According to DFT-LDA, KAlTe2 (I-42d) has a volume of 33 Å³ per atom.
At the GGA-PBEsol level, ZnAlInO4 (Imma) shows a volume of 11 Å³ per atom.
At the DFT-LDA level, Ba3OS2 (P-3m1) shows a volume of 27 Å³ per atom.
According to BEEF-vdW, RbNaIn2Si2 (P4mm) has a volume of 30 Å³ per atom.
At the PET-MAD-S 1.6+D3(BJ) (machine-learned potential) level, Rb2GeF4Br2 (I4/mmm) ((100)-plane biaxial strain: +0.75%) shows a volume of 25 Å³ per atom.
According to HSE, Y6Ge3Se2S (C2/m) ((001)-plane biaxial strain: -0.75%) has a volume of 24 Å³ per atom.
At the DFT-LDA level, Na2YBiO4 (P2/m) (at 2.5 gigapascals) shows a volume of 13 Å³ per atom.
When ScVO4 (I41/amd) is measured, the volume is 11.72 Å³/atom (diffraction). According to GGA-PBEsol, ScVO4 (Cmcm) has a volume of 13 Å³ per atom.
According to GGA-PBEsol, V4AuC2P (P-6m2) has a volume of 11 Å³ per atom.
At the HSE level, Sr4CdCuP2As2 (Pm) shows a volume of 28 Å³ per atom.
According to mBEEF, PdNi2InSb (P3m1) (at 2.5 gigapascals) has a volume of 16 Å³ per atom.
At the HSE level, La3ScO (Pm-3m) shows a volume of 27 Å³ per atom.
At the vdW-DF3-opt2 level, CdBe2S2Se (Imm2) shows a volume of 18 Å³ per atom.
At the BLYP level, Ga2Al2AsSb3 (P3m1) shows a volume of 30 Å³ per atom.
According to HSE, Ga5AlN6 (Cmmm) has a volume of 9 Å³ per atom.
According to r²SCAN, In2Al4N5P (P3m1) has a volume of 13 Å³ per atom.
According to HISS, Au3Sn6BiSb2 (C2/m) (-0.75% uniaxial strain along [001]) has a volume of 26 Å³ per atom.
At the HSE level, MoPd (Pmma) shows a volume of 15 Å³ per atom.
At the DFT-LDA level, Rb2CaCl2I2 (I4/mmm) ((001)-plane biaxial strain: -1%) shows a volume of 34 Å³ per atom.
According to HSE, CdMg2SSe2 (Imm2) has a volume of 26 Å³ per atom.
According to DFT-LDA, Ca2BiBr (R-3m) (+1% uniaxial strain parallel to [0001]) has a volume of 31 Å³ per atom.
According to optB88-vdW, SrAs2Se2S2 (P1) has a volume of 28 Å³ per atom.
At the PET-OMat-S (machine-learned potential) level, CaNi3ZnAl (P2/m) (-1% uniaxial strain parallel to [100]) shows a volume of 15 Å³ per atom.
At the B3LYP level, Ca2SnGeS4 (P2/m) shows a volume of 24 Å³ per atom.